PET-MAD-S 1.6 (machine-learned potential) gives YGaO₃ (space group No. 12) a V/N of 13.5 Å3/atom.

Stillinger-Weber (force field) predicts that ZnHgTe₂ (space group No. 160) has a V/N of 30.9 Å3/atom.

PBE gives CaPbTi₂O₆ (space group No. 25) a V/N of 13.6 Å3/atom.

Experimentally, Cs2PtCl6 (Fm-3m) has a volume of 29.35 Å³/atom (diffraction). PBE predicts that vacancy-ordered double perovskite Cs₂PtCl₆ (space group No. 225) has a V/N of 32.5 Å3/atom.

Experimentally, Ru2FeSn (Fm-3m) has a volume of 14.91 Å³/atom (diffraction). PBEsol gives Heusler Ru₂FeSn a V/N of 14.5 Å3/atom.

PBEsol predicts that Al5In3Ga2As10 (space group Pm) has a V/N of 24.4 Å3/atom.

Experimentally, AlN (P63mc) has a volume of 10.43 Å³/atom (diffraction). PBE gives 2H-AlN a V/N of 10.7 Å3/atom.

PBEsol predicts that RhCo (space group No. 166) has a V/N of 12.2 Å3/atom.

PET-OMat-S+D3(BJ) (machine-learned potential) gives Ga₈Te₄SeS₃ (space group No. 156) a V/N of 26.0 Å3/atom.

PBEsol predicts that ZrSe₂ (space group No. 14) has a V/N of 22.7 Å3/atom.

In experiments on GaP (F-43m), the volume is 20.24 Å³/atom (diffraction). MACE-MPA-0 (machine-learned potential) gives hexagonal GaP a V/N of 21.0 Å3/atom.

SevenNet-0 (machine-learned potential) gives InGa₃P₄ (space group No. 156) a V/N of 22.2 Å3/atom.

PBE predicts that InBN₂ (space group No. 156) has a V/N of 10.7 Å3/atom.

In the lab, ScN (Fm-3m) shows a volume of 11.46 Å³/atom (diffraction). WC gives rock salt ScN a V/N of 11.2 Å3/atom.

MACE-MPA-0 (machine-learned potential) predicts that PbSiC2 (space group P-4m2) has a V/N of 14.5 Å3/atom.

MACE-MPA-0 (machine-learned potential) predicts that HgMgZnSe₃ (space group No. 1) has a V/N of 27.1 Å3/atom.